How well do first-principles methods describe CsVMo2O8 (P-3m1)?

Volume
- calculated, PW91: 19.64 Å³/atom
- calculated, PBEsol+U: 18.53 Å³/atom
- calculated, GGA-PBE: 19.87 Å³/atom
- calculated, PBE+U: 18.97 Å³/atom
- calculated, r²SCAN: 18.79 Å³/atom
- calculated, GGA-PBEsol: 18.41 Å³/atom
- calculated, MACE-MPA-0 (machine-learned potential): 20.52 Å³/atom
- calculated, SCAN: 18.58 Å³/atom
- calculated, PET-OMat-S (machine-learned potential): 20.11 Å³/atom
- calculated, SevenNet-l3i5 (machine-learned potential): 20.45 Å³/atom
- calculated, r2SCAN+U: 18.96 Å³/atom
- measured: 18.45 Å³/atom (diffraction)

Lattice constant c
- calculated, r²SCAN: 7.977 Å
- calculated, GGA-PBEsol: 7.937 Å
- measured: 7.976 Å (diffraction)

Lattice constant a
- calculated, r²SCAN: 5.703 Å
- calculated, GGA-PBEsol: 5.665 Å
- measured: 5.662 Å (diffraction)